Calculated properties

Sc2MnGaC (space group C2/m, monoclinic) / PET-OMat-S (machine-learned potential) / volume: 15 Å³/atom
Sb2Se3 (space group C2/m) / BEEF-vdW / volume: 30 Å³/atom [lab value: Sb2Se3 (Pnma): volume 26.92 Å³/atom (diffraction)]
Sc4Zr5 (space group I4/mmm) / r²SCAN+D3(BJ)-ATM / volume: 23 Å³/atom
Pd2Ni (space group Immm, orthorhombic) / MEAM (force field) / volume: 14 Å³/atom
Hf2VSnSe8 (space group P2/m, monoclinic) / r²SCAN+D3(BJ) (remark: not the ground state) / volume: 24 Å³/atom
La6InPbGe (space group P-6, hexagonal) / r2SCAN meta-GGA / volume: 33 Å³/atom
SrCo2Ga2 (space group I4/mmm, tetragonal) / r2SCAN meta-GGA / volume: 18 Å³/atom
HgAl4Sb4Te (space group Cm, monoclinic) / HSE06 hybrid DFT / volume: 30 Å³/atom
Ta5Mo2 (space group R-3m, rhombohedral) / EAM (force field) / volume: 17 Å³/atom
FePdNi4 (space group C2/m, monoclinic) / PET-OMat-S (machine-learned potential) / volume: 12 Å³/atom
NbWS2Se2 (space group C2/m) / rVV10 / volume: 21 Å³/atom
MgPtSn (space group P-62m, hexagonal) / PET-OMat-S (machine-learned potential) / volume: 20 Å³/atom
MgSiPAs (space group I2_12_12_1, orthorhombic) / r2SCAN meta-GGA / volume: 22 Å³/atom
CoNi2Al4 (space group C2/m, monoclinic) / DFT (PBEsol) / volume: 13 Å³/atom
chalcopyrite CdSiAs2 / PET-OMAD-S (machine-learned potential) / volume: 24 Å³/atom
Cu6In2SnSb (space group Pmm2, orthorhombic) / r2SCAN meta-GGA / volume: 17 Å³/atom
NaLiScSbS4 (space group P2/m) / DFT (PBEsol) / volume: 20 Å³/atom
Ru2Ni3Cu2 (space group R3m) / DFT (PBEsol) / volume: 12 Å³/atom
SrPd2As2P2 (space group Immm, orthorhombic) / DFT (PBEsol) / volume: 21 Å³/atom
Sn2SSe3 (space group Pmn2_1, orthorhombic) / r²SCAN+D3(BJ) / volume: 26 Å³/atom
BaRuRhP2 (space group I-4m2, tetragonal) / HSE06 hybrid DFT / volume: 20 Å³/atom
Co3In2O8 (space group C2/m) / PET-OMat-S (machine-learned potential) / volume: 11 Å³/atom
SrPd2GaSi (space group P4/nmm, tetragonal) / PET-MAD-S 1.6 (machine-learned potential) / volume: 19 Å³/atom
InGa2AlP4 (space group P3m1, trigonal) / PET-OMat-S+D3(BJ) (machine-learned potential) / volume: 21 Å³/atom